First-principles data

We ran PBEsol on Ni (Fm-3m) and found that its second-order elastic constant C12 is 183.8 GPa, its second-order elastic constant C44 is 145.6 GPa, its maximum local spin moment is 0.585 μB, its polycrystalline Poisson's ratio ν (Hill average) is 0.298, its speed of sound (longitudinal, polycrystalline) is 6.267 km s⁻¹ and its shear sound speed (polycrystalline) is 3.359 km s⁻¹. Experimentally, it has a C12 of 147 GPa (cubic, single crystal, 298 K), a C44 of 123.5 GPa (fcc, single crystal, 300 K), an ordered moment of 0.6 μB (fcc, for Ni, 0 K, neutron diffraction), a Poisson's ratio of 0.312 (293 K, unmagnetised, soft), a longitudinal speed of sound of 5.6 km/s (isotropic) and a transverse speed of sound of 3 km/s (approximate). When Co (Fm-3m) is calculated with r2SCAN, the second-order elastic constant C12 is 170.7 GPa, the second-order elastic constant C44 is 165.2 GPa and the maximum local spin moment is 1.971 μB. In experiments on Co (Fm-3m), the C12 is 160 GPa (298 K) and the C44 is 92 GPa (298 K). In experiments on Co (cubic close-packed (fcc), nanocrystalline, Fm-3m), the ordered moment is 1.8 μB (film, 21.6 nm, for Co, 300 K, SQUID magnetometry). When bcc Fe is calculated with PBEsol, the second-order elastic constant C12 is 178.5 GPa, the second-order elastic constant C44 is 131.3 GPa and the maximum local spin moment is 2.140 μB. As measured, Fe (Im-3m) has a C12 of 141 GPa (α, single crystal), a C44 of 116 GPa (bcc, 250 K) and an ordered moment of 2.18 μB (for Fe, spin moment, 3d plus 4s, neutron diffraction).